Simulation summary

compound & symmetry & system & measured & method & remark & result \\
\hline
TaNb4N5 & C2/m & - & - & r2SCAN meta-GGA & - & cell parameter a 10.41 angstrom; b 3.066 angstrom; unit-cell edge length c 7.762 angstrom; density 9.542 g/cm3; nearest-neighbor distance averaged over all atoms 2.165 angstrom; cell angle beta (conventional cell) 119.0 ° \\
Sr$_3$Ti$_2$SnO$_9$ & No. 123 & (001) biaxial strain, ε = +3% & - & DFT (PBE) & - & cell parameter a 4.126 angstrom; unit-cell edge length c 11.78 angstrom; density 5.145 g/cm3; nearest-neighbor distance averaged over all atoms 2.162 angstrom; min. Sn–1NN distance 2.057 angstrom; largest Sn–ligand distance in the first coordination shell 2.063 angstrom \\
SnZrNb$_2$S$_8$ & No. 156 & (0001) biaxial strain, ε = +1.6% & - & PBE+D3(BJ) & - & cell parameter a 3.550 angstrom; unit-cell edge length c 22.78 angstrom; density 4.356 g/cm3; nearest-neighbor distance averaged over all atoms 2.529 angstrom; min. Zr–1NN distance 2.540 angstrom; largest Zr–ligand distance in the first coordination shell 2.541 angstrom \\
Al$_3$In & No. 221 & (111) biaxial strain, ε = +0.75% & - & DFT (PBE) & - & cell parameter a 4.259 angstrom; density 4.208 g/cm3; nearest-neighbor distance averaged over all atoms 2.994 angstrom; min. In–1NN distance 2.994 angstrom; largest In–ligand distance in the first coordination shell 3.029 angstrom; lattice strain perpendicular to the (111) planes -1.002 % \\
CdZnS2 & P3m1 & -3.6% uniaxial strain along [1-100] & - & DFT (PBEsol) & - & cell parameter a 3.844 angstrom; unit-cell edge length c 6.560 angstrom; density 4.663 g/cm3; nearest-neighbor distance averaged over all atoms 2.359 angstrom; min. Zn–1NN distance 2.310 angstrom; largest Zn–ligand distance in the first coordination shell 2.374 angstrom \\
Pb$_3$SiGe$_4$ & No. 156 & +0.75% strain applied along the [1$\bar{1}$00] axis & - & DFT (PBEsol) & - & cell parameter a 4.339 angstrom; unit-cell edge length c 14.20 angstrom; density 6.779 g/cm3; nearest-neighbor distance averaged over all atoms 2.571 angstrom; min. Ge–1NN distance 2.445 angstrom; largest Ge–ligand distance in the first coordination shell 2.695 angstrom \\
SnPtSe$_4$ & - & 2D form & - & DFT (PBEsol) & - & cell parameter a 3.757 angstrom; b 6.492 angstrom; nearest-neighbor distance averaged over all atoms 2.539 angstrom; vertical height h between the lowest and highest atoms 3.001 angstrom; min. Sn–1NN distance 2.687 angstrom; largest Sn–ligand distance in the first coordination shell 2.703 angstrom \\
Pb6PAs3 & R-3m & +0.5% biaxial strain in the (0001) plane & - & DFT (PBEsol) & - & cell parameter a 9.648 angstrom; unit-cell edge length c 12.02 angstrom; density 7.706 g/cm3; nearest-neighbor distance averaged over all atoms 2.930 angstrom; min. As–1NN distance 2.980 angstrom; largest As–ligand distance in the first coordination shell 2.999 angstrom \\
NaLiMo$_2$O$_4$ & No. 12 & (100) biaxial strain, ε = +0.8% & - & DFT (PBEsol) & - & cell parameter a 11.06 angstrom; b 2.833 angstrom; unit-cell edge length c 5.111 angstrom; density 5.981 g/cm3; nearest-neighbor distance averaged over all atoms 2.094 angstrom; min. O–1NN distance 2.048 angstrom \\
SiO2 & C2221 & - & a = 5.034, b = 8.755, c = 8.212 Å (diffraction, on the paper's own axes), density 2.26 g/cm³ (α-tridymite, natural mineral) & r2SCAN meta-GGA & - & cell parameter a 4.942 angstrom; b 8.844 angstrom; unit-cell edge length c 8.204 angstrom; density 2.226 g/cm3; nearest-neighbor distance averaged over all atoms 1.607 angstrom; min. Si–1NN distance 1.602 angstrom \\
NaCl-type yttrium monoselenide & - & - & a = 5.711 Å & DFT (PBEsol) & - & cell parameter a 5.684 angstrom; density 6.072 g/cm3; nearest-neighbor distance averaged over all atoms 2.842 angstrom; min. Y–1NN distance 2.842 angstrom; largest Y–ligand distance in the first coordination shell 2.842 angstrom \\
Hf$_3$Mo$_2$WC$_3$N$_3$ & No. 157 & (0001) biaxial strain, ε = -2% & - & DFT (PBEsol) & - & cell parameter a 5.041 angstrom; unit-cell edge length c 5.773 angstrom; density 12.93 g/cm3; nearest-neighbor distance averaged over all atoms 2.176 angstrom; min. W–1NN distance 2.132 angstrom; largest W–ligand distance in the first coordination shell 2.159 angstrom \\
Sn2GeSi & R3m & at 0.5 GPa & - & DFT (PBEsol) & - & cell parameter a 4.266 angstrom; unit-cell edge length c 20.88 angstrom; density 5.119 g/cm3; nearest-neighbor distance averaged over all atoms 2.503 angstrom; min. Si–1NN distance 2.393 angstrom; largest Si–ligand distance in the first coordination shell 2.604 angstrom \\
Ag$_2$NiSn & No. 59 & - & - & DFT (PBEsol) & - & cell parameter a 4.545 angstrom; b 5.504 angstrom; unit-cell edge length c 5.161 angstrom; density 10.11 g/cm3; nearest-neighbor distance averaged over all atoms 2.716 angstrom; min. Ni–1NN distance 2.686 angstrom \\
Co$_4$GeSi$_3$ & No. 146 & - & - & DFT (PBEsol) & - & cell parameter a 6.271 angstrom; unit-cell edge length c 7.732 angstrom; density 7.428 g/cm3; nearest-neighbor distance averaged over all atoms 2.320 angstrom; min. Si–1NN distance 2.309 angstrom; largest Si–ligand distance in the first coordination shell 2.773 angstrom \\
HfF$_2$Br$_2$ & No. 65 & - & - & PBE+D3(BJ) & - & cell parameter a 4.132 angstrom; b 16.54 angstrom; unit-cell edge length c 4.129 angstrom; density 4.429 g/cm3; nearest-neighbor distance averaged over all atoms 2.241 angstrom \\
cubic strontium nickel tungstate & No. 225 & - & Sr2NiWO6 (tetragonal double perovskite, I4/m): density 6.97 g/cm³ (powder, nanostructure, 292 K, X-ray density, nanocrystalline, 49 nm crystallites, XRD Rietveld refinement) & r2SCAN meta-GGA & - & cell parameter a 7.894 angstrom; density 6.938 g/cm3; nearest-neighbor distance averaged over all atoms 2.104 angstrom \\
Ni$_2$PI & No. 8 & (001) biaxial strain, ε = +2.4% & - & DFT (PBE) & - & cell parameter a 6.678 angstrom; b 3.803 angstrom; unit-cell edge length c 5.988 angstrom; density 6.096 g/cm3; nearest-neighbor distance averaged over all atoms 2.345 angstrom; min. I–1NN distance 2.534 angstrom \\
Dy6Eu4Si17 & Imm2 & - & - & PBE+U & - & cell parameter a 8.393 angstrom; b 19.62 angstrom; unit-cell edge length c 6.919 angstrom \\
BeSc$_2$P$_2$S & No. 187 & under 6 GPa pressure & - & r2SCAN meta-GGA & - & cell parameter a 3.735 angstrom; unit-cell edge length c 9.813 angstrom; density 2.703 g/cm3; nearest-neighbor distance averaged over all atoms 2.263 angstrom; min. Sc–1NN distance 2.511 angstrom; largest Sc–ligand distance in the first coordination shell 2.733 angstrom \\
lithium formate monohydrate (LiCH$_3$O$_3$) & - & under 2 GPa pressure & LiCH3O3 (Pna21): a = 9.986, b = 6.488, c = 4.852 Å (single crystal, 290 K, single-crystal X-ray diffraction, on the paper's own axes) & r2SCAN+D3(BJ) & doubtful & cell parameter a 9.787 angstrom; b 5.902 angstrom \\
RuAs$_4$ & No. 14 & (100) biaxial strain, ε = +2% & - & DFT (PBE) & - & cell parameter a 4.998 angstrom; b 5.194 angstrom; unit-cell edge length c 7.722 angstrom; density 6.739 g/cm3; nearest-neighbor distance averaged over all atoms 2.478 angstrom; min. As–1NN distance 2.463 angstrom \\
Mg$_2$GeSnN$_4$ & No. 7 & (001) biaxial strain, ε = +2% & - & DFT (PBE) & - & cell parameter a 5.493 angstrom; b 6.960 angstrom; unit-cell edge length c 5.664 angstrom; density 4.539 g/cm3; nearest-neighbor distance averaged over all atoms 1.999 angstrom; min. N–1NN distance 1.899 angstrom \\
Y3MnCo & Pnnm & - & - & DFT (PBE) & - & cell parameter a 9.224 angstrom; b 12.05 angstrom; unit-cell edge length c 4.211 angstrom \\